Relaxed structures from a DFT study of interstitial Ru in HfS2 (P-3m1)

They can include metastable forms and reference structures, such as a clean host or a free molecule. Learned potentials proposed many of the starting structures, and made any amorphous part.

A periodic cell (Hf18RuS36, charge +2), relaxed in r2SCAN+rVV10 with forces of up to 0.14 eV/Å left:
55
Lattice="10.8913 0 0 5.4457 9.4321 0 0 0 11.7602" pbc="T T T"
Hf 3.661 0.047 0.055
Hf 7.259 0.041 0.052
Hf 1.859 3.167 0.055
Hf 5.45 3.171 0.122
Hf 9.049 3.167 0.056
Hf 3.655 6.29 0.061
Hf 7.255 6.282 0.057
Hf 10.905 6.319 0.089
S 10.904 2.047 1.528
S 3.629 2.108 1.52
S 7.282 2.101 1.518
S 5.455 5.284 1.524
S 9.072 5.254 1.486
S 12.726 5.256 1.491
S 7.207 8.447 1.522
S 10.901 8.421 1.494
S 14.589 8.438 1.534
Ru 10.893 0.02 2.93
S 1.752 1.031 4.328
S 9.136 1.026 4.338
S 10.886 4.189 4.346
S 5.439 7.428 4.338
S 9.053 7.369 4.345
S 12.715 7.365 4.347
S 5.439 1.049 4.378
S 3.611 4.217 4.377
S 7.274 4.221 4.38
Hf 10.888 6.307 5.742
Hf 5.438 3.158 5.778
Hf 9.086 3.187 5.81
Hf 12.685 3.174 5.805
Hf 7.29 6.309 5.81
Hf 14.485 6.308 5.811
Hf 9.076 9.425 5.813
Hf 12.686 9.425 5.812
Hf 10.885 0.018 5.959
S 3.6 2.1 7.201
S 7.281 2.097 7.2
S 5.438 5.289 7.192
S 9.09 5.267 7.226
S 12.68 5.261 7.216
S 10.884 8.382 7.22
S 10.887 2.14 7.284
S 7.279 8.392 7.287
S 14.501 8.393 7.283
S 1.845 1.08 10.348
S 9.057 1.081 10.344
S 5.454 7.33 10.347
S 5.458 1.095 10.405
S 3.659 4.209 10.404
S 7.25 4.205 10.398
S 10.904 4.186 10.436
S 9.058 7.375 10.426
S 12.744 7.366 10.422
Hf 10.902 0.026 11.668

A periodic cell (Hf18RuS36, charge +4, atomic moments summing to 1.7 μB), relaxed in r2SCAN+rVV10:
55
Lattice="10.8913 0 0 5.4457 9.4321 0 0 0 11.7602" pbc="T T T"
Hf 3.68 0.049 0.048
Hf 7.237 0.037 0.04
Hf 1.881 3.181 0.041
Hf 9.029 3.177 0.038
Hf 3.646 6.265 0.051
Hf 7.26 6.26 0.053
Hf 10.9 6.308 0.067
Hf 5.45 3.165 0.159
S 10.898 1.966 1.513
S 3.611 2.1 1.529
S 7.299 2.09 1.519
S 9.071 5.244 1.483
S 12.726 5.246 1.486
S 5.45 5.292 1.528
S 10.9 8.414 1.487
S 7.162 8.461 1.491
S 14.634 8.463 1.503
Ru 10.894 0.021 2.933
S 10.89 4.181 4.34
S 9.042 7.381 4.346
S 12.731 7.372 4.338
S 1.707 1.01 4.363
S 9.18 1.012 4.375
S 5.44 1.058 4.378
S 3.615 4.225 4.38
S 7.27 4.229 4.382
S 5.444 7.507 4.354
Hf 10.891 6.308 5.708
Hf 3.659 0.003 5.826
Hf 5.442 3.164 5.799
Hf 9.08 3.213 5.814
Hf 12.695 3.208 5.815
Hf 7.312 6.295 5.827
Hf 14.461 6.29 5.825
Hf 12.66 9.424 5.817
Hf 10.88 0.043 6.136
S 3.592 2.107 7.207
S 7.289 2.095 7.201
S 5.436 5.309 7.191
S 9.103 5.28 7.229
S 12.671 5.281 7.226
S 10.887 8.373 7.221
S 10.89 2.195 7.326
S 7.308 8.384 7.312
S 14.469 8.379 7.309
S 1.871 1.093 10.316
S 9.034 1.087 10.314
S 5.45 7.277 10.3
S 5.454 1.1 10.406
S 3.67 4.192 10.4
S 7.238 4.193 10.397
S 10.906 4.163 10.435
S 9.05 7.377 10.425
S 12.75 7.364 10.418
Hf 5.461 9.429 11.491

A periodic cell (Hf18RuS36), relaxed in r2SCAN+rVV10 with forces of up to 0.14 eV/Å left:
55
Lattice="10.8913 0 0 5.4457 9.4321 0 0 0 11.7602" pbc="T T T"
Hf 3.652 6.271 0.039
Hf 7.248 6.261 0.029
Hf 3.639 0.042 0.085
Hf 7.267 0.042 0.079
Hf 9.095 3.144 0.064
Hf 12.704 3.143 0.065
Hf 5.448 3.151 0.083
Hf 10.896 6.277 0.051
S 10.894 2.041 1.497
S 3.616 2.1 1.516
S 7.279 2.104 1.513
S 9.068 5.242 1.486
S 12.72 5.24 1.486
S 5.452 5.253 1.505
S 7.197 8.411 1.516
S 10.898 8.396 1.485
S 14.597 8.41 1.523
Ru 0.002 0.002 2.938
S 1.747 1.024 4.35
S 5.442 1.039 4.384
S 9.142 1.023 4.36
S 3.623 4.194 4.386
S 7.271 4.194 4.388
S 10.891 4.186 4.37
S 9.066 7.334 4.359
S 12.721 7.338 4.357
S 5.445 7.394 4.379
Hf 5.444 3.155 5.822
Hf 9.094 3.175 5.845
Hf 12.692 3.165 5.835
Hf 3.632 6.29 5.807
Hf 7.249 6.294 5.808
Hf 10.892 6.288 5.792
Hf 9.078 9.393 5.795
Hf 12.697 9.395 5.788
Hf 5.435 9.411 5.964
S 3.605 2.062 7.219
S 7.277 2.065 7.212
S 12.699 5.235 7.25
S 10.891 8.375 7.238
S 10.895 2.107 7.303
S 5.444 5.233 7.252
S 9.088 5.247 7.257
S 7.288 8.37 7.296
S 14.487 8.366 7.294
S 1.853 1.071 10.333
S 9.054 1.067 10.337
S 5.448 7.332 10.331
S 5.45 1.061 10.4
S 3.636 4.2 10.385
S 7.253 4.189 10.377
S 10.897 4.203 10.376
S 9.065 7.37 10.422
S 12.736 7.371 10.416
Hf 0.017 0.028 11.67

A periodic cell (Hf18RuS36, charge -2), relaxed in r2SCAN+rVV10 with forces of up to 0.11 eV/Å left:
55
Lattice="10.8913 0 0 5.4457 9.4321 0 0 0 11.7602" pbc="T T T"
Hf 10.848 6.271 0.006
Hf 0.026 0.024 0.072
Hf 3.545 0.027 0.087
Hf 1.79 3.079 0.076
S 7.242 2.09 1.423
S 5.428 5.237 1.42
S 9.052 5.234 1.421
S 12.686 5.239 1.446
S 10.875 8.378 1.447
S 14.498 8.377 1.446
S 3.7 2.151 1.497
S 10.765 2.174 1.472
S 7.253 8.251 1.48
Ru 1.753 1.036 2.123
S 1.917 1.07 4.441
S 9.088 1.068 4.409
S 3.657 4.203 4.446
S 7.279 4.198 4.445
S 10.92 4.199 4.438
S 5.476 7.324 4.415
S 12.723 7.338 4.442
S 9.103 7.351 4.45
S 5.467 1.052 4.453
Hf 0.04 0.014 5.786
Hf 3.65 0.007 5.919
Hf 7.29 0.006 5.867
Hf 1.844 3.144 5.883
Hf 5.464 3.144 5.876
Hf 9.109 3.146 5.869
Hf 3.655 6.3 5.878
Hf 7.284 6.302 5.876
Hf 10.911 6.292 5.88
S 3.655 2.11 7.334
S 7.287 2.099 7.305
S 10.9 2.083 7.284
S 5.466 5.245 7.308
S 9.095 5.241 7.306
S 12.732 5.251 7.312
S 7.258 8.384 7.302
S 10.934 8.38 7.318
S 14.569 8.404 7.28
S 1.797 1.042 10.283
S 5.412 1.026 10.341
S 9.063 1.018 10.328
S 3.595 4.186 10.338
S 7.242 4.193 10.321
S 10.891 4.19 10.33
S 12.681 7.329 10.336
S 5.409 7.352 10.331
S 9.067 7.353 10.333
Hf 9.064 3.118 11.725
Hf 7.234 6.307 11.727
Hf 7.238 0.002 11.756
Hf 5.391 3.114 11.757
Hf 14.511 6.278 11.758

A periodic cell (Hf18RuS36, charge -1, atomic moments summing to 0.9 μB), relaxed in r2SCAN+rVV10 with forces of up to 0.11 eV/Å left:
55
Lattice="10.8913 0 0 5.4457 9.4321 0 0 0 11.7602" pbc="T T T"
Hf 0.039 0.031 0.047
Hf 3.563 0.019 0.048
Hf 10.855 6.274 0.007
Hf 14.51 6.284 0
Hf 1.791 3.092 0.051
S 7.24 2.102 1.415
S 5.438 5.227 1.409
S 9.048 5.234 1.409
S 12.691 5.233 1.444
S 10.873 8.386 1.441
S 14.515 8.387 1.442
S 3.699 2.145 1.464
S 10.775 2.191 1.474
S 7.276 8.239 1.471
Ru 1.775 1.029 2.118
S 5.46 1.049 4.447
S 9.108 1.048 4.447
S 3.645 4.197 4.445
S 7.28 4.198 4.442
S 10.916 4.197 4.444
S 9.094 7.348 4.447
S 12.727 7.34 4.438
S 1.823 1.042 4.488
S 5.47 7.354 4.451
Hf 7.287 0.005 5.864
Hf 5.468 3.149 5.874
Hf 9.099 3.15 5.878
Hf 1.832 3.174 5.901
Hf 3.654 6.297 5.872
Hf 7.28 6.292 5.883
Hf 10.911 6.297 5.873
Hf 5.458 9.431 5.924
Hf 9.111 9.421 5.91
S 3.651 2.103 7.307
S 7.28 2.095 7.303
S 10.903 2.113 7.326
S 5.462 5.243 7.308
S 9.099 5.244 7.309
S 12.724 5.256 7.318
S 7.285 8.374 7.333
S 10.922 8.379 7.318
S 14.522 8.377 7.321
S 1.803 1.047 10.271
S 5.428 1.024 10.322
S 9.071 1.022 10.327
S 3.595 4.196 10.324
S 7.245 4.187 10.289
S 10.89 4.194 10.322
S 9.074 7.345 10.319
S 12.688 7.332 10.337
S 5.413 7.357 10.326
Hf 5.416 3.129 11.715
Hf 9.06 3.123 11.716
Hf 7.235 6.292 11.706
Hf 7.244 -0.001 11.758

A periodic cell (Hf18RuS36, charge +1, atomic moments summing to 0.7 μB), relaxed in r2SCAN+rVV10 with forces of up to 0.16 eV/Å left:
55
Lattice="10.8913 0 0 5.4457 9.4321 0 0 0 11.7602" pbc="T T T"
Hf 3.657 6.291 0.046
Hf 7.253 6.282 0.04
Hf 3.646 0.064 0.069
Hf 7.269 0.06 0.065
Hf 1.836 3.165 0.056
Hf 5.453 3.171 0.095
Hf 9.077 3.166 0.055
Hf 10.903 6.306 0.062
S 3.629 2.123 1.515
S 7.28 2.121 1.513
S 10.899 2.072 1.498
S 5.455 5.278 1.51
S 9.073 5.261 1.48
S 12.725 5.26 1.483
S 7.21 8.439 1.519
S 10.9 8.421 1.481
S 14.588 8.432 1.531
Ru 10.894 0.02 2.932
S 1.753 1.042 4.333
S 9.133 1.034 4.347
S 5.44 1.052 4.385
S 3.616 4.212 4.384
S 7.269 4.211 4.384
S 10.886 4.194 4.356
S 12.711 7.349 4.352
S 5.443 7.401 4.367
S 9.059 7.352 4.354
Hf 5.44 3.168 5.804
Hf 9.087 3.19 5.827
Hf 12.683 3.181 5.82
Hf 7.262 6.303 5.811
Hf 10.886 6.301 5.772
Hf 14.506 6.307 5.81
Hf 9.069 9.415 5.8
Hf 12.696 9.41 5.797
Hf 10.886 0.004 5.948
S 3.599 2.088 7.207
S 7.279 2.084 7.204
S 5.438 5.265 7.236
S 9.087 5.261 7.245
S 12.688 5.255 7.237
S 10.883 8.386 7.225
S 10.887 2.128 7.288
S 7.279 8.383 7.29
S 14.502 8.389 7.287
S 1.841 1.084 10.338
S 9.063 1.086 10.337
S 5.453 7.343 10.339
S 5.457 1.088 10.399
S 3.652 4.217 10.389
S 7.253 4.21 10.382
S 10.902 4.207 10.392
S 9.062 7.389 10.423
S 12.743 7.386 10.419
Hf 10.904 0.036 11.678

A periodic cell (Hf18RuS36, charge +3, atomic moments summing to 0.9 μB), relaxed in r2SCAN+rVV10 with forces of up to 0.11 eV/Å left:
55
Lattice="10.8913 0 0 5.4457 9.4321 0 0 0 11.7602" pbc="T T T"
Hf 7.245 0.035 0.046
Hf 3.667 0.048 0.052
Hf 1.865 3.171 0.056
Hf 5.448 3.167 0.144
Hf 9.039 3.17 0.055
Hf 3.644 6.275 0.057
Hf 7.253 6.269 0.057
Hf 10.898 6.314 0.071
S 10.895 1.987 1.497
S 3.619 2.099 1.527
S 7.287 2.09 1.52
S 5.449 5.291 1.527
S 9.069 5.251 1.484
S 12.721 5.252 1.489
S 10.896 8.417 1.488
S 7.155 8.466 1.491
S 14.631 8.462 1.493
Ru 10.894 0.021 2.934
S 10.889 4.186 4.338
S 9.05 7.376 4.342
S 12.722 7.372 4.34
S 1.712 1.01 4.375
S 9.186 1.007 4.376
S 5.444 1.058 4.38
S 3.62 4.218 4.377
S 7.276 4.223 4.377
S 5.447 7.486 4.37
Hf 10.889 6.308 5.723
Hf 5.449 3.166 5.794
Hf 9.087 3.205 5.81
Hf 12.693 3.198 5.808
Hf 7.303 6.3 5.811
Hf 14.477 6.3 5.811
Hf 9.097 9.428 5.818
Hf 12.674 9.424 5.815
Hf 10.892 0.029 6.12
S 3.6 2.107 7.201
S 7.294 2.096 7.201
S 5.439 5.303 7.192
S 9.1 5.274 7.226
S 12.679 5.275 7.217
S 10.891 8.376 7.222
S 10.892 2.183 7.32
S 7.314 8.376 7.319
S 14.47 8.376 7.311
S 1.871 1.097 10.316
S 9.026 1.094 10.307
S 5.448 7.29 10.307
S 5.451 1.096 10.408
S 3.66 4.199 10.408
S 7.241 4.198 10.403
S 10.903 4.173 10.437
S 9.047 7.376 10.425
S 12.744 7.363 10.417
Hf 10.895 0.012 11.508

A periodic cell (Hf18RuS36, charge +4, atomic moments summing to 1.8 μB), relaxed in r2SCAN+rVV10 with forces of up to 0.15 eV/Å left:
55
Lattice="10.8913 0 0 5.4457 9.4321 0 0 0 11.7602" pbc="T T T"
Hf 3.629 0.039 0.029
S 5.395 5.327 1.349
S 9.078 5.306 1.334
S 7.246 2.131 1.356
S 10.9 2.137 1.351
S 3.628 2.173 1.376
S 12.735 5.317 1.357
S 7.228 8.403 1.367
S 10.921 8.404 1.371
S 14.525 8.359 1.361
Hf 14.511 6.304 2.847
S 9.069 1.041 4.338
S 7.218 4.246 4.342
S 1.803 1.084 4.386
S 5.458 1.092 4.384
S 10.921 4.247 4.351
S 3.628 4.323 4.422
S 5.358 7.32 4.421
S 12.788 7.321 4.427
S 9.066 7.354 4.386
Hf 9.07 3.174 5.678
Hf 3.632 0.032 5.811
Hf 7.256 0.094 5.84
Hf 10.884 0.087 5.837
Hf 7.304 6.286 5.85
Hf 5.504 3.144 5.85
Hf 12.643 3.132 5.855
Hf 10.819 6.295 5.851
Hf 14.508 6.32 6.213
S 7.299 2.15 7.242
S 3.628 2.159 7.227
S 10.836 2.152 7.238
S 9.071 5.217 7.242
S 7.23 8.403 7.222
S 10.916 8.403 7.232
S 5.506 5.236 7.333
S 12.634 5.231 7.332
S 14.52 8.498 7.327
S 1.855 1.075 10.241
S 5.412 1.073 10.241
S 9.076 7.428 10.223
S 9.073 1.062 10.275
S 7.228 4.247 10.265
S 10.919 4.246 10.264
S 3.632 4.369 10.317
S 5.327 7.32 10.287
S 12.826 7.323 10.296
Hf 0.044 0.05 11.63
Hf 7.211 0.053 11.642
Hf 5.455 3.123 11.65
Hf 7.308 6.365 11.616
Hf 10.849 6.359 11.625
Hf 1.808 3.123 11.654
Hf 9.077 3.184 11.698
Ru 14.513 6.307 11.672

A periodic cell (Hf18RuS36, charge +3, atomic moments summing to 0.9 μB), relaxed in r2SCAN+rVV10 with forces of up to 0.17 eV/Å left:
55
Lattice="10.8913 0 0 5.4457 9.4321 0 0 0 11.7602" pbc="T T T"
Hf 3.544 0.006 0.026
Hf 7.286 0.013 0.016
Hf 1.782 3.068 0.025
Hf 9.042 3.078 0.03
Hf 3.655 6.294 0.011
Hf 7.189 6.29 0.023
Hf 5.413 3.126 0.059
Hf 16.305 9.415 0.176
S 9.13 5.27 1.445
S 12.593 5.268 1.439
S 10.86 8.268 1.444
S 3.586 2.069 1.482
S 7.239 2.068 1.482
S 10.86 2.118 1.523
S 5.412 5.237 1.48
S 7.261 8.341 1.521
S 14.46 8.343 1.514
Hf 10.885 6.288 3.082
S 1.817 1.042 4.519
S 5.411 1.01 4.489
S 9.018 1.037 4.519
S 3.573 4.189 4.491
S 7.255 4.199 4.491
S 10.846 4.2 4.481
S 5.407 7.29 4.526
S 9.07 7.284 4.489
S 12.641 7.298 4.507
Hf 5.428 3.138 5.84
Ru 10.837 6.249 5.878
Hf 16.298 9.412 5.885
Hf 3.624 0.033 6.003
Hf 7.218 0.041 5.991
Hf 1.836 3.122 6.003
Hf 9.021 3.153 6.003
Hf 3.619 6.237 5.995
Hf 7.224 6.245 6.006
S 10.863 2.097 7.346
S 9.125 5.269 7.343
S 12.558 5.275 7.314
S 10.859 8.228 7.298
S 3.637 2.096 7.395
S 7.188 2.1 7.383
S 5.409 5.182 7.383
S 7.245 8.366 7.351
S 14.472 8.363 7.353
S 10.857 4.093 10.3
S 8.978 7.352 10.299
S 12.738 7.355 10.295
S 1.747 1.007 10.387
S 5.414 1.001 10.405
S 9.089 1.009 10.388
S 3.575 4.185 10.396
S 7.252 4.184 10.398
S 5.418 7.367 10.387
Hf 10.864 6.267 11.432

A periodic cell (Hf18RuS36, atomic moments summing to 1.8 μB), relaxed in r2SCAN+rVV10:
55
Lattice="10.8913 0 0 5.4457 9.4321 0 0 0 11.7602" pbc="T T T"
Hf 1.863 3.086 0.038
Hf 9.047 3.085 0.039
Hf 10.905 6.297 0.042
S 3.67 2.045 1.413
S 7.246 2.042 1.414
S 10.902 2.053 1.425
S 5.457 5.202 1.388
S 9.081 5.209 1.421
S 12.726 5.208 1.423
S 7.278 8.35 1.393
S 10.903 8.38 1.418
S 14.531 8.352 1.393
S 5.485 7.324 4.321
S 1.863 1.042 4.391
S 5.484 1.026 4.412
S 9.095 1.051 4.396
S 3.667 4.15 4.388
S 7.303 4.146 4.395
S 10.922 4.17 4.351
S 9.13 7.325 4.387
S 12.728 7.33 4.381
Hf 5.484 3.123 5.837
Hf 10.93 6.227 5.85
Hf 3.678 6.277 5.75
Hf 7.287 6.265 5.756
Hf 5.474 9.408 5.76
Hf 9.104 9.41 5.838
Hf 12.746 9.411 5.836
Hf 9.162 3.152 5.882
Hf 12.703 3.151 5.861
S 5.48 5.241 7.228
S 7.276 8.353 7.223
S 14.574 8.35 7.231
S 10.938 1.951 7.302
S 3.652 2.084 7.274
S 7.305 2.079 7.279
S 9.009 5.301 7.29
S 12.851 5.288 7.278
S 10.927 8.35 7.273
Ru 10.934 4.188 7.978
S 1.828 1.032 10.302
S 5.458 1.012 10.279
S 9.091 1.031 10.304
S 3.624 4.152 10.3
S 7.292 4.151 10.298
S 5.457 7.303 10.294
S 9.109 7.292 10.3
S 12.7 7.29 10.297
S 10.902 4.154 10.383
Hf 5.458 3.113 11.703
Hf 3.641 6.256 11.728
Hf 7.274 6.257 11.726
Hf 5.46 9.397 11.734
Hf 9.088 9.396 11.707
Hf 12.72 9.392 11.708

A periodic cell (Hf18RuS36), relaxed in r2SCAN+rVV10 with forces of up to 0.14 eV/Å left:
55
Lattice="10.8913 0 0 5.4457 9.4321 0 0 0 11.7602" pbc="T T T"
Hf 1.852 3.085 0.009
Hf 9.06 3.093 0.026
Hf 10.897 6.291 0.009
S 7.252 2.047 1.407
S 3.66 2.05 1.401
S 10.905 2.051 1.417
S 5.455 5.199 1.386
S 9.08 5.214 1.413
S 12.717 5.205 1.395
S 7.279 8.351 1.39
S 10.902 8.369 1.405
S 14.527 8.351 1.39
S 10.927 4.173 4.33
S 1.857 1.027 4.389
S 5.482 1.029 4.416
S 9.112 1.059 4.419
S 3.674 4.15 4.388
S 7.322 4.157 4.42
S 5.49 7.32 4.364
S 9.114 7.326 4.39
S 12.728 7.333 4.384
Hf 1.809 3.132 5.835
Hf 5.486 3.121 5.84
Hf 10.916 6.238 5.832
Hf 3.666 6.268 5.766
Hf 7.288 6.255 5.802
Hf 5.466 9.412 5.801
Hf 9.094 9.407 5.849
Hf 12.742 9.42 5.84
Hf 9.181 3.165 5.88
S 14.562 8.341 7.25
S 10.995 1.947 7.339
S 3.656 2.091 7.27
S 7.321 2.09 7.28
S 5.465 5.235 7.254
S 9.043 5.342 7.335
S 12.798 5.258 7.279
S 7.286 8.359 7.252
S 10.932 8.35 7.27
Ru 10.923 4.17 7.953
S 1.827 1.023 10.294
S 5.459 1.014 10.273
S 9.09 1.029 10.3
S 10.887 4.147 10.337
S 3.629 4.152 10.292
S 7.29 4.152 10.294
S 5.459 7.304 10.288
S 9.098 7.298 10.292
S 12.706 7.295 10.29
Hf 5.46 3.111 11.699
Hf 3.645 6.256 11.721
Hf 7.271 6.257 11.724
Hf 5.458 9.395 11.73
Hf 9.091 9.399 11.706
Hf 12.719 9.396 11.704

A periodic cell (Hf18RuS36, charge -2), relaxed in r2SCAN+rVV10 with forces of up to 0.12 eV/Å left:
55
Lattice="10.8913 0 0 5.4457 9.4321 0 0 0 11.7602" pbc="T T T"
Hf 9.044 9.417 0.101
S 7.215 2.073 1.341
S 3.594 2.122 1.431
S 10.84 2.08 1.409
S 5.399 5.18 1.386
S 9.032 5.21 1.414
S 12.669 5.223 1.41
S 7.171 8.337 1.441
S 10.89 8.35 1.435
S 14.442 8.379 1.386
S 5.522 1.086 4.404
S 9.165 1.07 4.436
S 3.725 4.235 4.442
S 10.995 4.247 4.435
S 7.328 4.25 4.434
S 12.799 7.392 4.437
S 1.93 1.065 4.468
S 5.528 7.378 4.458
S 9.149 7.423 4.468
Hf 9.151 3.186 5.83
Hf 0.09 0.056 5.875
Hf 7.303 0.074 5.936
Hf 5.535 3.136 5.938
Hf 1.924 3.163 5.86
Hf 3.691 6.314 5.876
Hf 7.361 6.33 5.876
Hf 10.974 6.372 5.851
Hf 3.789 0.09 6.001
S 10.971 2.148 7.295
S 7.457 2.204 7.328
S 5.526 5.288 7.316
S 9.164 5.279 7.29
S 12.785 5.282 7.3
S 7.337 8.422 7.333
S 14.61 8.427 7.313
S 3.634 2.232 7.373
S 11.011 8.308 7.373
Ru 5.571 1.113 8.013
S 5.262 0.946 10.297
S 1.784 1.021 10.338
S 9.053 1.04 10.271
S 3.567 4.187 10.285
S 7.235 4.186 10.273
S 10.857 4.18 10.303
S 5.41 7.319 10.306
S 9.032 7.332 10.34
S 12.662 7.292 10.287
Hf 5.399 3.106 11.644
Hf 12.646 9.418 11.645
Hf 9.03 3.123 11.719
Hf 12.667 3.122 11.738
Hf 7.222 6.269 11.742
Hf 10.842 6.274 11.743
Hf 16.297 9.418 11.735
Hf 14.488 6.277 11.754

A periodic cell (Hf18RuS36, atomic moments summing to 1.5 μB), relaxed in r2SCAN+rVV10:
55
Lattice="10.8913 0 0 5.4457 9.4321 0 0 0 11.7602" pbc="T T T"
Hf 9.076 3.168 0.049
Hf 3.643 6.296 0.05
Hf 7.268 6.3 0.049
Hf 10.899 6.304 0.035
Hf 3.639 0.033 0.056
Hf 7.26 0.029 0.057
Hf 1.833 3.159 0.051
Hf 5.451 3.16 0.056
S 3.629 2.111 1.489
S 7.276 2.114 1.485
S 10.898 2.078 1.507
S 5.458 5.263 1.482
S 9.086 5.262 1.476
S 12.713 5.259 1.474
S 7.239 8.42 1.505
S 10.896 8.396 1.475
S 14.567 8.422 1.51
Ru 10.893 0.02 2.933
S 1.773 1.052 4.356
S 5.445 1.076 4.39
S 9.102 1.053 4.36
S 3.629 4.213 4.393
S 7.255 4.21 4.39
S 10.883 4.209 4.385
S 5.442 7.395 4.359
S 9.065 7.358 4.381
S 12.713 7.361 4.376
Hf 3.635 0.012 5.809
Hf 7.257 0.007 5.809
Hf 5.443 3.167 5.831
Hf 9.072 3.172 5.817
Hf 12.699 3.176 5.817
Hf 7.264 6.304 5.817
Hf 10.889 6.312 5.809
Hf 14.507 6.314 5.816
Hf 10.881 0.016 5.916
S 3.607 2.107 7.241
S 7.267 2.105 7.242
S 5.439 5.274 7.243
S 12.699 5.258 7.247
S 10.881 8.409 7.242
S 10.887 2.131 7.273
S 9.081 5.264 7.251
S 7.271 8.398 7.269
S 14.5 8.397 7.278
S 1.84 1.076 10.348
S 5.46 1.064 10.383
S 9.069 1.074 10.356
S 3.641 4.214 10.38
S 7.26 4.208 10.375
S 10.901 4.197 10.383
S 5.455 7.343 10.353
S 9.074 7.366 10.385
S 12.734 7.365 10.386
Hf 0.014 0.025 11.711

A periodic cell (Hf36RuS72, atomic moments summing to 1.8 μB), relaxed in r2SCAN+rVV10:
109
Lattice="10.8913 -6.2881 -5.8801 0 12.5762 -5.8801 10.8913 6.2881 5.8801" pbc="T T T"
Hf 10.896 6.227 -11.724
Ru 10.897 4.197 -9.606
S 10.895 -2.083 -7.312
S 9.086 1.075 -7.282
S 12.704 1.076 -7.282
S 7.288 4.191 -7.282
S 14.501 4.192 -7.282
S 5.457 7.337 -7.311
S 9.097 7.323 -7.28
S 12.693 7.323 -7.28
S 16.335 7.336 -7.311
S 3.616 10.465 -7.331
S 7.265 10.48 -7.328
S 10.896 10.479 -7.318
S 14.527 10.479 -7.325
S 18.173 10.465 -7.33
S 10.895 4.202 -7.196
Hf 10.895 -0.01 -5.856
Hf 7.252 6.299 -5.855
Hf 14.538 6.3 -5.855
Hf 5.425 9.446 -5.894
Hf 9.066 9.447 -5.889
Hf 12.724 9.446 -5.889
Hf 16.366 9.444 -5.892
Hf 9.032 3.12 -5.781
Hf 12.756 3.122 -5.78
Hf 10.895 6.346 -5.774
Hf 1.761 9.47 -5.84
Hf 20.031 9.47 -5.839
S 12.718 -1.059 -4.45
S 7.255 8.403 -4.45
S 5.449 11.546 -4.48
S 9.08 11.538 -4.461
S 12.71 11.537 -4.46
S 16.343 11.545 -4.479
S 10.896 -4.204 -4.448
S 9.073 -1.059 -4.449
S 7.227 2.079 -4.416
S 10.895 2.088 -4.404
S 14.563 2.078 -4.418
S 5.433 5.245 -4.448
S 9.068 5.248 -4.401
S 12.722 5.25 -4.401
S 16.359 5.246 -4.449
S 3.622 8.397 -4.448
S 10.894 8.434 -4.416
S 14.535 8.402 -4.449
S 18.17 8.397 -4.446
S 1.929 11.6 -4.418
S 19.864 11.6 -4.417
S 1.793 1.05 -1.454
S 5.459 1.06 -1.469
S 16.333 1.06 -1.467
S 19.997 1.051 -1.453
S 10.896 10.476 -1.466
S 9.071 13.655 -1.45
S 12.721 13.654 -1.45
S 10.895 16.772 -1.492
S 9.082 1.057 -1.448
S 12.709 1.057 -1.446
S 3.63 4.199 -1.446
S 7.269 4.197 -1.448
S 10.895 4.197 -1.441
S 14.522 4.198 -1.446
S 18.161 4.2 -1.445
S 5.445 7.345 -1.437
S 9.082 7.338 -1.444
S 12.709 7.337 -1.445
S 16.346 7.344 -1.436
S 7.261 10.489 -1.445
S 14.53 10.488 -1.445
Hf 3.637 0.006 -0.085
Hf 18.155 0.005 -0.083
Hf 10.896 12.582 -0.084
Hf 7.265 0.003 -0.016
Hf 10.895 0.008 -0.019
Hf 14.527 0.003 -0.014
Hf 1.815 3.122 -0.014
Hf 5.449 3.149 -0.015
Hf 9.08 3.149 -0.01
Hf 12.71 3.15 -0.009
Hf 16.342 3.149 -0.014
Hf 19.977 3.123 -0.012
Hf 3.637 6.274 -0.009
Hf 7.268 6.291 -0.017
Hf 10.896 6.291 -0.009
Hf 14.523 6.292 -0.016
Hf 18.154 6.275 -0.007
Hf 5.465 9.445 -0.009
Hf 9.08 9.44 -0.013
Hf 12.711 9.439 -0.013
Hf 16.325 9.444 -0.008
Hf 7.286 12.599 -0.011
Hf 14.507 12.598 -0.011
S 3.645 2.093 1.4
S 7.262 2.098 1.415
S 10.895 2.098 1.421
S 14.529 2.099 1.416
S 18.146 2.092 1.401
S 5.453 5.242 1.421
S 9.078 5.245 1.422
S 12.713 5.245 1.423
S 16.337 5.243 1.422
S 7.268 8.386 1.42
S 10.895 8.391 1.417
S 14.523 8.386 1.421
S 9.093 11.528 1.403
S 12.698 11.528 1.401
S 10.896 14.547 1.465
